When Al3Se4 [P-43m] (wavelength: 633, thickness: 10) is calculated with PBEsol, from the optical spectrum, the conduction-electron plasma energy is 3.93 eV.
When InZrS2 [P-3m1] is calculated with r2SCAN+rVV10, the net spin moment is 0.0 μB/atom.
When MgZn4Te5 [I-4] is calculated with r2SCAN+rVV10 with independent particles and G0W0's gap, at long wavelengths, the Δn(ω→0) in the IPA is 0.000 and the independent-particle refractive index in the long-wavelength limit is 2.56.
When AgMn3Cl8 [C2/m] is calculated with Boltzmann equation in r2SCAN+rVV10, the mean phonon Γ/ω (r2SCAN+vdW, 300 K) is 11.5 %.
We ran r2SCAN+U on KNiAsO4 [R-3] and found that its ΔE_f is -1.7 eV per atom.
When Cu3Ti4O12 [Immm] is calculated with r2SCAN+U, the volume is 10 Å³/atom.
When Bi5Se8 [F-43m] is calculated with r2SCAN+rVV10, the ΔE_f is -0.3 eV per atom.
We ran r²SCAN on the (010) surface of BaNb8O14 [Pbam] and found that its surface energy σ is 1.5 J/m^2.
When a Fe8Ga2Ge(0 1 0) slab [C2/m] is calculated with r²SCAN, the workfunction is 4.7 eV.
When indium(II) selenide [P63mc] (temperature: 600, bands: hse06, carriers: electrons, doping: 19) is calculated with derived from AMSET without the carriers' screening of phonons (r2SCAN's bands fitted to HSE06's, with spin-orbit coupling), and from the phonons' Boltzmann equation (r2SCAN+rVV10), the dimensionless figure of merit at 600 K, optimised over electron concentration, with the phonon thermal conductivity scaled from 300 K is 0.087.
When Zn4InGaO7 [P63/mmc] is calculated with r²SCAN, the density is 6.06 g/cm^3, the formation energy with respect to competing phases is 13 meV/atom and the E_coh per atom is 4.15 eV per atom.
We ran r²SCAN on scandium monoselenide [P63/mmc] (spin-orbit: if heavy) and found that its r2SCAN resistivity of a square wire of width 8 nm at 300 K, including any spin-orbit correction is 32.4 μΩ cm and its weight resistivity due to phonon scattering (T = 300 K) is 171.1 μΩ cm g/cm³.
When α-aluminium oxide is calculated with HSE06, the volume is 8 Å³/atom. In the lab, it shows a volume of 8.53 Å³/atom (diffraction).
We ran HSE06 on In5P3Te3 [Pc] (temperature: 300) and found that its highest principal lattice thermal conductivity at 300 K from the Peierls–Boltzmann equation with the HSE06 hybrid functional is 3.97 W m-1 K-1, its κ_L,avg (300 K, isotopically pure, BTE, HSE06) is 3.16 W m-1 K-1, its four-phonon scattering fraction for heat-carrying phonons at 300 K (BTE, HSE06) is 17.3 %, its cutoff MFP giving half of the total lattice thermal conductivity at 300 K by the BTE with the HSE06 hybrid functional is 94.1 nm, its lattice thermal conductivity κ_a at 300 K (Boltzmann transport, HSE06 hybrid functional) is 3.58 W m-1 K-1 and its κ_L along b at 300 K (BTE, HSE06) is 1.95 W m-1 K-1.
When Sr3CrS5 [P63/mcm] is calculated with r²SCAN, the ΔE_f is -1.8 eV per atom.
We ran r2SCAN, with independent particles on L12 MnPt3 and found that its imaginary refractive index k of the film at 365 nm is 3.42 and its refractive index n of the film at 365 nm is 1.94.
When Tb2PtAl4Si2 [I4/mmm] is calculated with r²SCAN, the ρ_ph(300 K) along the best-conducting direction (r2SCAN) is 20.25 μΩ cm.
When the (100) surface of SbSeBr [Pnma] is calculated with r2SCAN+rVV10, the surface energy σ is 0.2 J/m^2.
We ran LDA on YFe2Al10 [Cmcm] and found that its calculated E_gap is 0.0 eV.
When ilmenite-type zinc metatitanate [R-3] is calculated with derived from AMSET without the carriers' screening of phonons (r2SCAN's bands fitted to HSE06's, with spin-orbit coupling), and from the phonons' Boltzmann equation (r2SCAN), the dimensionless figure of merit at 900 K, optimised over electron concentration, with the phonon thermal conductivity scaled from 300 K is 0.182.
We ran r²SCAN on MnCuSb2 [P-3m1] and found that its net spin moment is 0.0 μB/atom.
We ran r²SCAN on a SmGaSb2(0 4 1) slab [C2221] and found that its workfunction is 3.9 eV.
We ran r²SCAN on LaC [P-1] and found that its ΔE_f is -0.3 eV per atom.
We ran r²SCAN on α-lithium iodate and found that its shear modulus μ is 24 GPa and its Young modulus is 59 GPa. Measurements on LiIO3 (P63) find a shear modulus of 22.4 GPa and a Young's modulus of 55 GPa.
We ran r2SCAN+rVV10 on ZnAl2GeN4 [I-42m] and found that its ΔE_f is -1.0 eV per atom.
We ran r2SCAN+rVV10 on Li2TiTeO6 [Pnn2] and found that its shear modulus μ is 63 GPa and its Young modulus is 160 GPa.
We ran r2SCAN+D4 on Cd(NH2)I [Pmma] and found that its net spin moment is 0.0 μB/atom.
We ran phonons alone in PBEsol, at 300 K on L12 LaPd3 [Pm-3m] and found that its electron mean free path at 300 K is 25.8 nm.
We ran HSE06 on RbNTeO3F4 [P-1] and found that its ΔE_f is -1.6 eV per atom.
When La4Cu3Bi8 [P-42m] is calculated with r²SCAN, the density is 9.42 g/cm^3, the formation energy with respect to competing phases is 8 meV/atom, the E_coh per atom is 3.74 eV per atom and the DOS at E_F is 0.31 per eV per atom.
When Cu13Al3 [Amm2] is calculated with r2SCAN, at 300 K with vibrations, the vibrationally corrected r²SCAN volume at 300 K is 12.14 Å³/atom.
We ran r2SCAN with the coupling to phonons on Mg2ZrIn3 [Cmmm] and found that its Sommerfeld coefficient γ (r2SCAN, SOC-corrected where applicable) is 5.32 mJ/(mol K²).